With DFT (PBEsol), we obtain for substitutional fluorine on the oxygen site (F_O) (site 1 of 3) in HfTi3O8 in C222, no. 21 (1 in every 24 substituted) a lattice constant a of 5.441 Å, a unit-cell parameter b of 9.747 Å, a lattice constant c of 5.451 Å, an average bond length at the dopant site (3 nearest neighbors) of 2.169 Å and a volume change per atom of 0.569 %.
Calculations on Ag4SO in P-43m, no. 215 with HSE06 hybrid DFT yield a computed E_g of 1.9 eV.
With DFT (PBEsol), we obtain for CoNi3Si4 in Pm a lattice constant a of 5.118 Å, a unit-cell parameter b of 3.262 Å and a lattice constant c of 5.611 Å.
Calculations on corundum-type diindium trioxide(0001) surface (9.8 Å thick film) with DFT (PBE) yield a VBM depth below vacuum of 6.4 eV. Measurements on In2O3 (Ia-3) find an ionisation energy of 8.15 eV.
Calculations on a freestanding sheet of W3TeSe5 with Stillinger-Weber (force field) (remark: doubtful: the cell and its end members may not have kept one structure) yield an E_mix (reference: WTe2 and WSe2 sheets of the same type) of 12.70 meV per atom.
Calculations on CuAgI2 in P-4m2, no. 115 with PBE0 (remark: doubtful: it includes the strain energy of another functional's geometry) yield an energy relative to the composition-weighted average of CuI and AgI in their F-43m forms of 8.899 meV per atom.
With DFT (PBEsol), we obtain for Sb substituting for Ge (site 1 of 2) in GeSe2 in Fdd2 (1 in 12) a computed maximum gap around the Fermi energy of 0.499 eV and a computed highest occupied to lowest unoccupied eigenvalue gap of 0.082 eV. Measurements on undoped GeSe2 (amorphous) find an optical gap of 2.24 eV (298 K, approximate).
With MACE-MPA-0 (machine-learned potential), we obtain for Se substituting for P (next to 1 Al and 3 Ga) in Ga2AlP3 in Cm (1 in 15) a ΔE_sub of 0.0 eV.
Calculations on SnSi2GeO8 in P2 with DFT (PBEsol) yield an orientationally averaged electronic relative permittivity ε_r,∞ of 4.071 and a n_avg (long-wavelength limit, mean over directions) of 2.018.
Calculations on AuIn2Sn2(001) surface in C2/m, no. 12 (12.7 Å thick film) with revPBE yield a DOS within ~0.2 eV of E_F of 0.501 states/eV per atom.
Calculations on Fe3CoPtNi(11-20) surface in P3m1, no. 156 (4.0 Å thick film) with DFT-LDA (remark: doubtful) yield a net magnetic moment μ of 1.9 μ_B/atom.
Calculations on a sheet of Sn2PtSSe5 with DFT (PBE) (remark: doubtful) yield an electron affinity of 4.6 eV.
With DFT-LDA, we obtain for Zn substituting for Ga in Ti2Ga in P63/mmc (1 in 12) a DOS within ~0.4 eV of E_F of 1.057 states/eV per atom.
With DFT (PBEsol), we obtain for beta-GaAlO3(100) surface (11.7 Å thick film) a computed E_g of 3.1 eV. Experiment gives GaAlO3 (alloy, R-3c) a band gap of 6.45 eV (film, XPS energy-loss onset).
Calculations on MgCd2Te3 in P3m1, no. 156 with MACE-MPA-0 (machine-learned potential) yield a volume of 36 Å³ per atom.
Calculations on substitutional aluminum on the beryllium site (Al_Be) (4-fold site) in CaBe2Ge2 in Cmme, no. 67 (1 in every 12 substituted) with DFT (PBE) yield a DOS within ~0.4 eV of E_F of 0.145 states/eV per atom.